{"formula": "LiSO3F", "sg": "C2/m", "case": "-0.75% equibiaxial strain in (001)", "xc": "DD-RSH-CAM", "computed smallest valence-to-conduction band gap at the same k-point [eV]": 12.07}
{"formula": "ZnMgY2Cs2Se6", "sg": "Amm2", "xc": "r²SCAN0", "computed smallest valence-to-conduction band gap at the same k-point [eV]": 4.351}
{"formula": "TiHfGe2O8", "sg": "I-4", "case": "under 4 GPa pressure", "xc": "vdW-DF3-opt1", "computed smallest valence-to-conduction band gap at the same k-point [eV]": 2.709}
{"formula": "ScYO3", "sg": "Imma", "case": "under 5 GPa pressure", "xc": "r²SCAN0", "computed smallest valence-to-conduction band gap at the same k-point [eV]": 6.493}
{"formula": "SiH3Br", "sg": "Cmc21", "case": "at 1 GPa", "xc": "evGW@r²SCAN", "computed smallest valence-to-conduction band gap at the same k-point [eV]": 8.483}
{"formula": "GaAgSe2O8", "sg": "C2/m", "case": "-1% equibiaxial strain in (001)", "xc": "WC", "computed smallest valence-to-conduction band gap at the same k-point [eV]": 1.440}
{"formula": "PbHgS2", "sg": "P-4m2", "case": "under 1 GPa pressure", "xc": "rVV10", "computed smallest valence-to-conduction band gap at the same k-point [eV]": 0.882}
{"formula": "GaInAu2SeTe3", "sg": "P1", "case": "under 6 GPa pressure", "xc": "M08-SO", "computed smallest valence-to-conduction band gap at the same k-point [eV]": 2.645}
{"formula": "PbHfO3", "sg": "P21/m", "observed": "PbHfO3 (perovskite, Pbam): band gap 3.4 eV (optical measurement)", "xc": "HSE06", "computed smallest valence-to-conduction band gap at the same k-point [eV]": 3.861}
{"formula": "HgZnBe2S4", "sg": "P-42m", "case": "+1% equibiaxial strain in (001)", "xc": "LDA", "computed smallest valence-to-conduction band gap at the same k-point [eV]": 1.844}
{"formula": "CdLiNaO2", "sg": "C2/m", "case": "(001) plane strained biaxially by +2.25%, remaining dimensions unchanged", "xc": "r²SCAN+D3(BJ)", "computed smallest valence-to-conduction band gap at the same k-point [eV]": 1.508}
{"formula": "chalcopyrite AlAgS2", "case": "under 1.5 GPa pressure", "observed": "AlAgS2 (I-42d): band gap 3.19 eV (the energy of the direct band-edge exciton, at 300 K, by thermoreflectance spectroscopy, on a single crystal)", "xc": "PBEsol", "computed smallest valence-to-conduction band gap at the same k-point [eV]": 1.882}